DFT results

Calculations on CoIrMnPb in Imm2, orthorhombic with MACE-MPA-0 (machine-learned potential) yield a longitudinal speed of sound in a polycrystal of 4.101 km/s, a transverse speed of sound in a polycrystal of 1.675 km/s and an elastic Debye temperature of 225.3 K. Calculations on Co₃FePd₃ in Imm2, orthorhombic with PBEsol yield a longitudinal speed of sound in a polycrystal of 5.571 km/s, a transverse speed of sound in a polycrystal of 2.861 km/s and an elastic Debye temperature of 410.8 K. Calculations on LaNa₂STe₃Y in Pm, monoclinic with PBEsol yield a longitudinal speed of sound in a polycrystal of 3.330 km/s, a transverse speed of sound in a polycrystal of 1.948 km/s and an elastic Debye temperature of 206.8 K. With PBEsol, we obtain for Al₆Co₅Cu in Cmmm, orthorhombic a longitudinal speed of sound in a polycrystal of 6.729 km/s, a transverse speed of sound in a polycrystal of 3.546 km/s and an elastic Debye temperature of 522.8 K. With PBEsol, we obtain for CdO₆Sn₂Zn in R3, rhombohedral a longitudinal speed of sound in a polycrystal of 6.175 km/s, a transverse speed of sound in a polycrystal of 3.207 km/s and an elastic Debye temperature of 468.3 K. Calculations on CuNi₄ in C2/m, monoclinic with r²SCAN yield a longitudinal speed of sound in a polycrystal of 5.941 km/s, a transverse speed of sound in a polycrystal of 3.140 km/s and an elastic Debye temperature of 474.6 K. With PBEsol, we obtain for Fr2Cs2CuBr3 in Cmmm a longitudinal speed of sound in a polycrystal of 1.993 km/s, a transverse speed of sound in a polycrystal of 1.067 km/s and an elastic Debye temperature of 97.85 K. With PBEsol, we obtain for MnPt₆Ti₅ in Immm, orthorhombic a longitudinal speed of sound in a polycrystal of 4.968 km/s, a transverse speed of sound in a polycrystal of 2.676 km/s and an elastic Debye temperature of 363.0 K. With PBEsol, we obtain for CrIn₂O₈Te in Cmmm, orthorhombic a longitudinal speed of sound in a polycrystal of 6.657 km/s, a transverse speed of sound in a polycrystal of 3.457 km/s and an elastic Debye temperature of 506.8 K. Calculations on Co₃Ni in Pmmn, orthorhombic with PBEsol yield a longitudinal speed of sound in a polycrystal of 6.604 km/s, a transverse speed of sound in a polycrystal of 3.643 km/s and an elastic Debye temperature of 554.1 K. With PET-OMat-S (machine-learned potential), we obtain for L12 Pd₃V a longitudinal speed of sound in a polycrystal of 5.213 km/s, a transverse speed of sound in a polycrystal of 2.804 km/s and an elastic Debye temperature of 379.7 K. Experiment gives Pd3V (I4/mmm) a longitudinal speed of sound of 5.14 km/s (by ultrasonic measurement, on a polycrystal) and a transverse speed of sound of 2.66 km/s (by ultrasonic measurement, on a polycrystal). With PBEsol, we obtain for Co₅Ti in Cmmm, orthorhombic a longitudinal speed of sound in a polycrystal of 6.459 km/s, a transverse speed of sound in a polycrystal of 3.478 km/s and an elastic Debye temperature of 520.9 K. Calculations on Ta in Im-3m with SevenNet-0 (machine-learned potential) yield a longitudinal speed of sound in a polycrystal of 3.598 km/s, a transverse speed of sound in a polycrystal of 0.811 km/s and an elastic Debye temperature of 104.7 K. Measurements on it find a longitudinal speed of sound of 4.1 km/s (polycrystal, 293 K), a transverse speed of sound of 2 km/s (293 K) and a Debye temperature of 246 K (compiled low-temperature limit). With MACE-MPA-0 (machine-learned potential), we obtain for Al₃Ga₂P₄Sb in Cm, monoclinic a longitudinal speed of sound in a polycrystal of 6.192 km/s, a transverse speed of sound in a polycrystal of 3.345 km/s and an elastic Debye temperature of 394.9 K. Calculations on AsIn₄Na₄P₃ in P1, triclinic with PBEsol yield a longitudinal speed of sound in a polycrystal of 3.675 km/s, a transverse speed of sound in a polycrystal of 1.951 km/s and an elastic Debye temperature of 221.4 K. Calculations on SSeTe₂Zn₄ in I-4, tetragonal with PBEsol yield a longitudinal speed of sound in a polycrystal of 4.224 km/s, a transverse speed of sound in a polycrystal of 2.253 km/s and an elastic Debye temperature of 259.3 K.